DFT results

With r2SCAN+rVV10, we obtain for defect chalcopyrite ZnIn2Te4 an atomic volume of 33.4 Å³ per atom. Calculations on ErMgNi (space group P-62m) (NM calculation) with r2SCAN yield an atomic volume of 19.3 Å³ per atom. With r2SCAN, we obtain for CdBe2Se3 (space group Fdd2) an atomic volume of 20.5 Å³ per atom. Calculations on CuAsTe (space group Pnma) with r2SCAN+rVV10 yield an atomic volume of 24.3 Å³ per atom. Calculations on La8Ge5Se (space group I-4) with r2SCAN yield an atomic volume of 29.1 Å³ per atom. Calculations on ZnBeSi2N4 (space group Pmn2_1) with HSE06 yield an atomic volume of 9.2 Å³ per atom. Calculations on TaTe2Cl6 (space group P-1) with r2SCAN+rVV10 yield an atomic volume of 28.2 Å³ per atom. Experiment gives it a volume of 28.74 Å³/atom (diffraction). With r2SCAN, we obtain for YCuOBr2 (space group P4/nmm) an atomic volume of 21.9 Å³ per atom. Calculations on KLi2NbS4 (space group I-42m) with r2SCAN yield an atomic volume of 23.8 Å³ per atom. Calculations on stannite Cu2HgGeTe4 (space group I-42m) with r2SCAN+rVV10 yield an atomic volume of 28.2 Å³ per atom. Calculations on RbTaW2Se6 (space group P-62m) with r2SCAN+rVV10 yield an atomic volume of 26.0 Å³ per atom. With r2SCAN, we obtain for BiAlTeO6 (space group Pna2_1) an atomic volume of 11.7 Å³ per atom.